Simulation summary

Crystal & Symmetry & Case & Method & Result & lab value \\
\hline
Ga$_{3}$P$_{2}$As & P3m1, no. 156 & - & PBEsol & elastic modulus C$_{33}$ 164.5 GPa; elastic modulus C$_{44}$ 44.03 GPa; polycrystalline Poisson's ratio ν (Hill average) 0.241; empirically estimated Vickers hardness 7.519 GPa; longitudinal sound speed in the polycrystalline material 5.647 km s⁻¹; v$_{t}$ (polycrystal) 3.297 km s⁻¹ & - \\
LaTe (lanthanum monotelluride) & P6$_{3}$/mmc, no. 194 & - & PBEsol & elastic modulus C$_{33}$ 100.3 GPa; elastic modulus C$_{44}$ 50.00 GPa; polycrystalline Poisson's ratio ν (Hill average) 0.310; longitudinal sound speed in the polycrystalline material 3.736 km s⁻¹; v$_{t}$ (polycrystal) 1.961 km s⁻¹; θ$_{D}$^el 203.0 K & LaTe (NaCl type, Fm-3m): Debye temperature = 175 K (calorimetric, from specific heat at helium temperatures) \\
LaCd & R-3m, no. 166 & - & PBEsol & elastic modulus C$_{33}$ 99.30 GPa; elastic modulus C$_{44}$ 16.25 GPa; polycrystalline Poisson's ratio ν (Hill average) 0.336; longitudinal sound speed in the polycrystalline material 3.219 km s⁻¹; v$_{t}$ (polycrystal) 1.600 km s⁻¹; θ$_{D}$^el 174.4 K & - \\
hexagonal sodium antimonide & - & - & PBEsol & elastic modulus C$_{33}$ 48.66 GPa; elastic modulus C$_{44}$ 8.63 GPa; polycrystalline Poisson's ratio ν (Hill average) 0.242; longitudinal sound speed in the polycrystalline material 3.710 km s⁻¹; v$_{t}$ (polycrystal) 2.165 km s⁻¹; θ$_{D}$^el 233.1 K & - \\
anti-CdI2-type silver subfluoride & - & - & PBEsol & elastic modulus C$_{33}$ 231.6 GPa; elastic modulus C$_{44}$ 14.88 GPa; polycrystalline Poisson's ratio ν (Hill average) 0.397; longitudinal sound speed in the polycrystalline material 3.888 km s⁻¹; v$_{t}$ (polycrystal) 1.606 km s⁻¹; θ$_{D}$^el 222.8 K & - \\
In2GaN3 & P-3m1 & +2% biaxial strain in the (0001) plane & PBEsol & elastic modulus C$_{33}$ 350.4 GPa; elastic modulus C$_{44}$ 96.73 GPa; energy relative to the unstrained structure 11.07 meV per atom; mean in-plane stress (negative in compression) 7.926 GPa; polycrystalline Poisson's ratio ν (Hill average) 0.343; longitudinal sound speed in the polycrystalline material 5.530 km s⁻¹ & - \\
AgAl$_{3}$ & P4/mmm, no. 123 & - & PBEsol & elastic modulus C$_{33}$ 167.3 GPa; elastic modulus C$_{44}$ 40.85 GPa; polycrystalline Poisson's ratio ν (Hill average) 0.307; longitudinal sound speed in the polycrystalline material 5.537 km s⁻¹; v$_{t}$ (polycrystal) 2.923 km s⁻¹; θ$_{D}$^el 384.1 K & - \\
3R-copper aluminum oxide & - & - & PBEsol & elastic modulus C$_{33}$ 580.8 GPa; elastic modulus C$_{44}$ 37.95 GPa; polycrystalline Poisson's ratio ν (Hill average) 0.304; longitudinal sound speed in the polycrystalline material 7.547 km s⁻¹; v$_{t}$ (polycrystal) 4.007 km s⁻¹; θ$_{D}$^el 620.3 K & - \\
Ti$_{2}$WAl$_{5}$ & P4/mmm, no. 123 & - & r2SCAN & elastic modulus C$_{33}$ 222.3 GPa; elastic modulus C$_{44}$ 103.9 GPa; polycrystalline Poisson's ratio ν (Hill average) 0.263 & - \\
ordered Mg$_{0.5}$Zn$_{0.5}$O & R3m, no. 160 & (0001) biaxial strain, ε = -0.75% & PBEsol & elastic modulus C$_{33}$ 233.3 GPa; elastic modulus C$_{44}$ 33.52 GPa; energy relative to the unstrained structure 1.415 meV per atom; mean in-plane stress (negative in compression) -1.927 GPa; polycrystalline Poisson's ratio ν (Hill average) 0.365; longitudinal sound speed in the polycrystalline material 6.688 km s⁻¹ & - \\
MgGeN2 & P3m1 & -0.75% biaxial strain in the (0001) plane & PBEsol & elastic modulus C$_{33}$ 287.8 GPa; elastic modulus C$_{44}$ 51.97 GPa; energy relative to the unstrained structure 1.397 meV per atom; mean in-plane stress (negative in compression) -2.459 GPa; polycrystalline Poisson's ratio ν (Hill average) 0.286; longitudinal sound speed in the polycrystalline material 7.408 km s⁻¹ & - \\
AlBP$_{2}$ & P3m1, no. 156 & - & PBEsol & elastic modulus C$_{33}$ 303.2 GPa; elastic modulus C$_{44}$ 54.86 GPa; polycrystalline Poisson's ratio ν (Hill average) 0.228; empirically estimated Vickers hardness 10.87 GPa; longitudinal sound speed in the polycrystalline material 8.820 km s⁻¹; v$_{t}$ (polycrystal) 5.235 km s⁻¹ & - \\
Sc$_{2}$AlN$_{3}$ & P3m1, no. 156 & - & PBEsol & elastic modulus C$_{33}$ 303.4 GPa; elastic modulus C$_{44}$ 33.29 GPa; polycrystalline Poisson's ratio ν (Hill average) 0.352; longitudinal sound speed in the polycrystalline material 8.202 km s⁻¹; v$_{t}$ (polycrystal) 3.914 km s⁻¹; θ$_{D}$^el 558.2 K & - \\
GeC (germanium carbide) & R-3m, no. 166 & (0001) biaxial strain, ε = +2.4% & PBEsol & elastic modulus C$_{33}$ 386.6 GPa; elastic modulus C$_{44}$ 96.23 GPa; energy relative to the unstrained structure 18.07 meV per atom; mean in-plane stress (negative in compression) 9.488 GPa; polycrystalline Poisson's ratio ν (Hill average) 0.144; longitudinal sound speed in the polycrystalline material 7.389 km s⁻¹ & - \\
RuCoNiAl3 & P4mm & - & PBEsol & elastic modulus C$_{33}$ 336.1 GPa; elastic modulus C$_{44}$ 127.0 GPa; polycrystalline Poisson's ratio ν (Hill average) 0.259; longitudinal sound speed in the polycrystalline material 7.033 km s⁻¹; v$_{t}$ (polycrystal) 4.013 km s⁻¹; θ$_{D}$^el 578.0 K & - \\
BeSO4 & I-4 & +1.2% biaxial strain in the (001) plane & PBEsol & elastic modulus C$_{33}$ 86.41 GPa; elastic modulus C$_{44}$ 32.04 GPa; energy relative to the unstrained structure 0.262 meV per atom; mean in-plane stress (negative in compression) 0.535 GPa; polycrystalline Poisson's ratio ν (Hill average) 0.110; longitudinal sound speed in the polycrystalline material 5.526 km s⁻¹ & - \\
MgSiSe$_{3}$ & R-3, no. 148 & - & PBEsol & elastic modulus C$_{33}$ 107.1 GPa; elastic modulus C$_{44}$ 26.56 GPa; polycrystalline Poisson's ratio ν (Hill average) 0.296; longitudinal sound speed in the polycrystalline material 4.900 km s⁻¹; v$_{t}$ (polycrystal) 2.636 km s⁻¹; θ$_{D}$^el 317.6 K & - \\
SiC (silicon carbide) & P3m1, no. 156 & - & PBEsol & elastic modulus C$_{33}$ 501.7 GPa; elastic modulus C$_{44}$ 129.5 GPa; polycrystalline Poisson's ratio ν (Hill average) 0.181; longitudinal sound speed in the polycrystalline material 11.76 km s⁻¹; v$_{t}$ (polycrystal) 7.340 km s⁻¹; θ$_{D}$^el 1092 K & SiC (3C, F-43m): Debye temperature = 1200 K; SiC (phase not stated): Poisson's ratio = 0.14 (ceramic), longitudinal speed of sound = 11.7 km/s (ceramic, armour-grade tile, density 3.155 g/cm3, ultrasonic), transverse speed of sound = 7.5 km/s (ceramic, 298 K, hot-pressed) \\
Ti$_{2}$NbCN$_{2}$ & I4/mmm, no. 139 & - & r2SCAN & elastic modulus C$_{33}$ 655.3 GPa; elastic modulus C$_{44}$ 177.6 GPa; intraband plasma frequency ω$_{p}$ (isotropic average) 6.421 eV; in-plane Drude plasma frequency 7.344 eV; directionally averaged resistivity–mean free path product 8.518 10⁻¹⁶ Ω m²; bulk resistivity × MFP, basal plane 6.599 10⁻¹⁶ Ω m² & - \\
KYS$_{2}$ & R-3m, no. 166 & - & PBEsol & elastic modulus C$_{33}$ 77.18 GPa; elastic modulus C$_{44}$ 28.78 GPa; polycrystalline Poisson's ratio ν (Hill average) 0.236; longitudinal sound speed in the polycrystalline material 5.230 km s⁻¹; v$_{t}$ (polycrystal) 3.074 km s⁻¹; θ$_{D}$^el 346.6 K & - \\
ordered Sc$_{0.5}$Al$_{0.5}$N & P-4m2, no. 115 & - & PBEsol & elastic modulus C$_{33}$ 226.5 GPa; elastic modulus C$_{44}$ 70.26 GPa; polycrystalline Poisson's ratio ν (Hill average) 0.346; longitudinal sound speed in the polycrystalline material 8.547 km s⁻¹; v$_{t}$ (polycrystal) 4.147 km s⁻¹; θ$_{D}$^el 601.4 K & - \\
LiBO2 & I-42d & -0.75% biaxial strain in the (001) plane & PBEsol & elastic modulus C$_{33}$ 234.9 GPa; elastic modulus C$_{44}$ 166.9 GPa; energy relative to the unstrained structure 0.589 meV per atom; mean in-plane stress (negative in compression) -1.692 GPa; polycrystalline Poisson's ratio ν (Hill average) 0.226; longitudinal sound speed in the polycrystalline material 10.55 km s⁻¹ & - \\
α-germanium telluride & - & (0001) biaxial strain, ε = +1.2% & PBEsol & elastic modulus C$_{33}$ 55.49 GPa; elastic modulus C$_{44}$ 30.52 GPa; energy relative to the unstrained structure 2.308 meV per atom; mean in-plane stress (negative in compression) 1.164 GPa; polycrystalline Poisson's ratio ν (Hill average) 0.220; longitudinal sound speed in the polycrystalline material 3.578 km s⁻¹ & unstrained GeTe (R3m): Poisson's ratio = 0.27 (resonant ultrasound spectroscopy at room temperature); unstrained GeTe (rhombohedral, R3m): longitudinal speed of sound = 3.384 km/s (ceramic, 300 K, ultrasonic flaw detector) \\
calcite CaCO3 & R-3c & - & PBEsol & elastic modulus C$_{33}$ 86.53 GPa; elastic modulus C$_{44}$ 34.40 GPa; polycrystalline Poisson's ratio ν (Hill average) 0.324; longitudinal sound speed in the polycrystalline material 6.741 km s⁻¹; v$_{t}$ (polycrystal) 3.442 km s⁻¹; θ$_{D}$^el 499.3 K & C33 = 84 GPa (calcite), C44 = 34.2 GPa (calcite, single crystal, 298 K), Poisson's ratio = 0.317 (calcite, 298 K, Hill average of single-crystal stiffnesses, ultrasonic pulse), longitudinal speed of sound = 6.64 km/s (calcite, isotropic average), transverse speed of sound = 3.44 km/s (calcite, isotropic polycrystal average), Debye temperature = 487 K (from elastic constants) \\
ordered Sc$_{0.5}$Ga$_{0.5}$N & R-3m, no. 166 & (0001) biaxial strain, ε = +1% & PBEsol & elastic modulus C$_{33}$ 406.3 GPa; elastic modulus C$_{44}$ 82.27 GPa; energy relative to the unstrained structure 3.146 meV per atom; mean in-plane stress (negative in compression) 4.961 GPa; polycrystalline Poisson's ratio ν (Hill average) 0.297; longitudinal sound speed in the polycrystalline material 7.656 km s⁻¹ & - \\
RhPtNiAl$_{3}$ & P4mm, no. 99 & - & PBEsol & elastic modulus C$_{33}$ 226.7 GPa; elastic modulus C$_{44}$ 111.5 GPa; intraband plasma frequency ω$_{p}$ (isotropic average) 5.397 eV; in-plane Drude plasma frequency 5.392 eV; ħω_p,c 5.406 eV; directionally averaged resistivity–mean free path product 12.13 10⁻¹⁶ Ω m² & - \\
chalcopyrite lithium gallium telluride & - & - & PBEsol & elastic modulus C$_{33}$ 41.49 GPa; elastic modulus C$_{44}$ 18.39 GPa; polycrystalline Poisson's ratio ν (Hill average) 0.316; longitudinal sound speed in the polycrystalline material 3.133 km s⁻¹; v$_{t}$ (polycrystal) 1.626 km s⁻¹; θ$_{D}$^el 175.6 K & - \\
CaRu$_{2}$As$_{2}$ & I4/mmm, no. 139 & - & PBEsol & elastic modulus C$_{33}$ 148.7 GPa; elastic modulus C$_{44}$ 45.91 GPa; polycrystalline Poisson's ratio ν (Hill average) 0.271; longitudinal sound speed in the polycrystalline material 5.189 km s⁻¹; v$_{t}$ (polycrystal) 2.909 km s⁻¹; θ$_{D}$^el 369.7 K & - \\
In$_{2}$GaP$_{3}$ & P-3m1, no. 164 & - & PBEsol & elastic modulus C$_{33}$ 123.9 GPa; elastic modulus C$_{44}$ 55.14 GPa; polycrystalline Poisson's ratio ν (Hill average) 0.314; longitudinal sound speed in the polycrystalline material 4.938 km s⁻¹; v$_{t}$ (polycrystal) 2.574 km s⁻¹; θ$_{D}$^el 321.2 K & - \\
AlB2-type zirconium diboride & - & - & PBEsol & elastic modulus C$_{33}$ 453.9 GPa; elastic modulus C$_{44}$ 266.4 GPa; intraband plasma frequency ω$_{p}$ (isotropic average) 4.465 eV; in-plane Drude plasma frequency 4.539 eV; ħω_p,c 4.313 eV; directionally averaged resistivity–mean free path product 22.69 10⁻¹⁶ Ω m² & C33 = 436 GPa (hexagonal), C44 = 247.5 GPa (single crystal, 300 K) \\
In3P2As & I-4m2 & - & PBEsol & elastic modulus C$_{33}$ 88.73 GPa; elastic modulus C$_{44}$ 40.34 GPa; polycrystalline Poisson's ratio ν (Hill average) 0.292; empirically estimated Vickers hardness 4.579 GPa; longitudinal sound speed in the polycrystalline material 4.512 km s⁻¹; v$_{t}$ (polycrystal) 2.448 km s⁻¹ & - \\
ordered AlP$_{0.75}$Sb$_{0.25}$ & R3m, no. 160 & - & PBEsol & elastic modulus C$_{33}$ 148.5 GPa; elastic modulus C$_{44}$ 33.42 GPa; polycrystalline Poisson's ratio ν (Hill average) 0.285; empirically estimated Vickers hardness 5.637 GPa; longitudinal sound speed in the polycrystalline material 6.447 km s⁻¹; v$_{t}$ (polycrystal) 3.537 km s⁻¹ & - \\